DFT results

[DFT-r2SCAN] Ge4Si5C3 in Pm, no. 6: lattice constant a = 6.193 Å, lattice constant b = 3.583 Å, lattice constant c = 8.685 Å, density = 4.025 g/cm³, mean distance to the nearest neighbour = 2.047 Å, β of the conventional cell = 90.10 °
[rVV10] C17H10N5O8S4 in P-1: lattice constant a = 9.313 Å, lattice constant b = 10.95 Å, lattice constant c = 11.77 Å, density = 1.764 g/cm³, mean distance to the nearest neighbour = 1.240 Å; vs measured: a = 9.543, b = 11.055, c = 11.867 Å (200.2 K, X-ray diffraction, on the paper's own axes)
[DFT-PBEsol] Mn3Fe2Ni2 in Imm2, at 15 GPa (remark: doubtful): lattice constant a = 2.374 Å, lattice constant b = 3.458 Å, lattice constant c = 16.76 Å, density = 9.508 g/cm³, mean distance to the nearest neighbour = 2.371 Å, shortest distance from Ni to its first shell of neighbours = 2.364 Å
[DFT-r2SCAN] Zr2GeAs3 in P-4m2, no. 115: lattice constant a = 3.716 Å, lattice constant c = 8.278 Å, density = 6.970 g/cm³, mean distance to the nearest neighbour = 2.738 Å
[DFT-r2SCAN] In6P4AsSb in P3m1, no. 156: lattice constant a = 4.263 Å, lattice constant c = 21.11 Å, density = 5.046 g/cm³, mean distance to the nearest neighbour = 2.596 Å, shortest distance from In to its first shell of neighbours = 2.566 Å, longest distance from In to its first shell of neighbours = 2.834 Å
[DFT-r2SCAN] Ta4Ru5Al in P4/mmm, no. 123: lattice constant a = 3.067 Å, lattice constant c = 16.28 Å, density = 13.62 g/cm³, mean distance to the nearest neighbour = 2.694 Å
[DFT-HSE06] KRuO3 in P21/c, no. 14, under biaxial strain of -0.5% in the (001) plane: lattice constant a = 7.229 Å, lattice constant b = 5.420 Å, lattice constant c = 11.58 Å, density = 3.118 g/cm³, mean distance to the nearest neighbour = 1.956 Å, shortest distance from O to its first shell of neighbours = 1.714 Å
[DFT-r2SCAN] NiSeTe in P213, no. 198, under 5 GPa pressure: lattice constant a = 6.055 Å, density = 7.938 g/cm³, mean distance to the nearest neighbour = 2.489 Å, shortest distance from Ni to its first shell of neighbours = 2.457 Å, longest distance from Ni to its first shell of neighbours = 2.552 Å, change in volume = -5.250 %; vs measured: NiSeTe (kitkaite, P-3m1) at ambient pressure: density = 7.22 g/cm³ (calculated from X-ray cell)